Simulation summary

According to r2SCAN, the (010) surface of Cd₂Hg₂STe₃ (Cm) (6.7 Å thick) has an electron affinity of 4.1 eV.
At the LDA level, AgBS2 (P21) shows a hole effective mass m_h* harmonically averaged over directions of 1.269 m_e.
At the r2SCAN+rVV10 level, TiCo3 (P63/mmc) (remark: doubtful: it includes the strain energy of another functional's geometry) shows a formation enthalpy of -0.2 eV/atom.
At the r2SCAN0 level, Li2Ti6O13 (C2/m) shows a calculated largest E_g near the Fermi energy of 5.679 eV and a calculated energy separation between the highest filled and lowest empty states of 5.679 eV. As measured, it has a band gap of 3.52 eV (powder).
According to PET-OMat-S (machine-learned potential), indium substituting for platinum (In_Pt) in 1T-PtTe₂ (1/9 substitution) (remark: doubtful: it relaxed to a cell whose proportions differ from the given one's by over 8%) has a substitution energy of 1.1 eV.
According to HISS+SOC, the (100) surface of Mg2HfO4 (C2/m) (5.3 Å film) (remark: doubtful: it includes the strain energy of another functional's geometry) has a surface energy σ of 0.8 J/m².
According to HSE06, Cu₂CdSiSe₃Te (Cm) has a calculated E_gap of 1.4 eV.
At the HSE06 level, the (11-20) surface of CaAu2AgZn2 (P-3m1) (8.9 Å film) shows a calculated E_gap of 0.0 eV.
According to HSE06, the (101) surface of Ga₂Te₅ (I4/m) (15.4 Å thick) has an average nearest-neighbor distance ⟨d_NN⟩ of 2.637 Å, a slab thickness between the outermost nuclei of 14.55 Å and a shortest interatomic contact of 2.527 Å.
According to PBEsol, nickel substituting for aluminum (Ni_Al) (next to 2 Al and 10 Pt) in Pt₅Al₃ (Pbam) (1/12 substitution) has a substitution energy of 1.9 eV.
At the r2SCAN level, a (110) thin film of Ti₂WRh (thickness ≈ 9 Å, Cr substituted for the outermost Ti) shows an electronic density of states near the Fermi level (within about 0.2 eV) of 0.699 states/eV per atom, an electron spin polarization in an energy window around E_F of 16.72 % and a maximum site-projected spin moment of 2.773 Bohr magnetons.
At the r2SCAN level, the (010) surface of Lu₂S₂Te (Immm) (5.2 Å thick) shows an electron affinity of 3.1 eV.
According to HSE06, the (11-20) surface of LuPtP (P-6m2) (6.1 Å film) has a calculated E_gap of 0.0 eV.
According to PET-OMat-S (machine-learned potential), Au₆InBi₅ (R32) has a polycrystalline shear modulus in the Voigt-Reuss-Hill approximation of 10.79 GPa, a Young's modulus (Voigt–Reuss–Hill average) of 30.76 GPa, a highest Γ-point phonon frequency of the simulation cell of 136.0 cm-1, an energy of mixing ΔE_mix (reference states: AuBi and AuIn, both in space group P63/mmc) of 2.096 meV/atom and an isotropic Poisson ratio (VRH) of 0.425.
According to rev-vdW-DF2, a neutral selenium-on-tellurium antisite (Se_Te) (site 1 of 2) in Nb₂SSeTe₂ (P3m1) (supercell of 24 atoms) (remark: doubtful: the cells may differ in a second way, such as a distortion that only some of them made, so their differences needn't come from the stated change) has an electronic density of states near the Fermi level (within about 0.4 eV) of 0.691 states/eV per atom.
According to HSE06, the (100) surface of Ga2O3 (Pbcn) (11.0 Å film) has a surface energy σ of 1.2 J/m².
According to PBEsol+DMFT, FeCo₂Ga₄ (I4/mmm) has a maximum long-time d-shell magnetic moment in the paramagnetic phase of 0.389 Bohr magnetons, a max. instantaneous d moment of 1.770 Bohr magnetons and a quasiparticle mass renormalization of 1.554.
According to mBEEF, NbRu₂Fe (P4/mmm) has a magnetic moment per atom of 1.1 Bohr magnetons per atom.
According to PBEsol, a neutral francium-site vacancy (V_Fr) in Fr₂NaInBr₆ (Fm3̄m) (30-atom cell, μ_i = μ_i(pure element)) has a defect formation enthalpy ΔH_f of 4.9 eV.
At the HSE06 level, a (001) thin film of ZrPdIn₂ (around 10 Å in thickness, indices relative to the ordered structure's axes, outermost In exchanged for Tl) shows a work function Φ of 4.1 eV.
At the PET-MAD-S 1.6+D3(BJ) (machine-learned potential) level, Zr₄N₄At₃I (Fmm2) shows a bulk modulus B_0 of 39 GPa.
According to r2SCAN+SOC, the (101) surface of ScSnTe (P4/nmm) (11.1 Å thick) (remark: doubtful) has an electronic density of states near the Fermi level (within about 0.2 eV) of 0.368 states/eV per atom.
According to rigid-ion Morse (force field), the (100) surface of MgZnO₂ (Pmmn) (4.5 Å thick) has a surface energy σ of 2.0 J/m².
At the r2SCAN+D4 level, a neutral tellurium-on-sulfur antisite (Te_S) in a sheet of InGaSTe (supercell of 36 atoms) (remark: doubtful) shows an ionization energy of 6.2 eV.
At the rev-vdW-DF2+U level, vanadium substituting for silicon in SiWO₅ (C2/c) (1/4 substitution) shows a calculated largest E_g near the Fermi energy of 1.919 eV and a calculated energy separation between the highest filled and lowest empty states of 0.026 eV.
At the HSE06 level, the (100) surface of La₈AuZn₂ (C2/m) (9.0 Å thick) shows a work function Φ of 2.9 eV.
According to r2SCAN, KMnSbI₆ (P312) has a magnetic moment per atom of 0.6 Bohr magnetons per atom.
At the PBEsol level, the (001) surface of CaSnS₂ (P4/nmm) (11.4 Å thick) shows a surface energy σ of 0.2 J/m².
According to PBEsol, lead substituting for mercury (Pb_Hg) in TaHg₃ (Pm3̄m) (4.17% Pb doping) has an electronic density of states near the Fermi level (within about 0.4 eV) of 0.342 states/eV per atom.
At the rev-vdW-DF2 level, an isolated sheet of In₃GaSe₄ (Pm) (2L) (remark: doubtful) shows a hole effective mass m_h* harmonically averaged over directions of 1.927 m_e.
According to r2SCAN, the (100) surface of HfZrN₂ (Pmmn) (14.1 Å thick) has an electronic density of states near the Fermi level (within about 0.2 eV) of 0.379 states/eV per atom.
At the PET-OMAD-S (machine-learned potential) level, Ba5SeS3Te (Cm) shows a polycrystalline shear modulus in the Voigt-Reuss-Hill approximation of 21.55 GPa, a Young's modulus (Voigt–Reuss–Hill average) of 54.75 GPa, a highest Γ-point phonon frequency of the simulation cell of 196.8 cm-1, an energy of mixing ΔE_mix (reference states: Ba₅Se₄Te and Ba₅S₄Te, both in space group I4/m) of 2.368 meV/atom, an isotropic Poisson ratio (VRH) of 0.270 and a longitudinal wave speed c_L in a polycrystal of 3.796 km/s.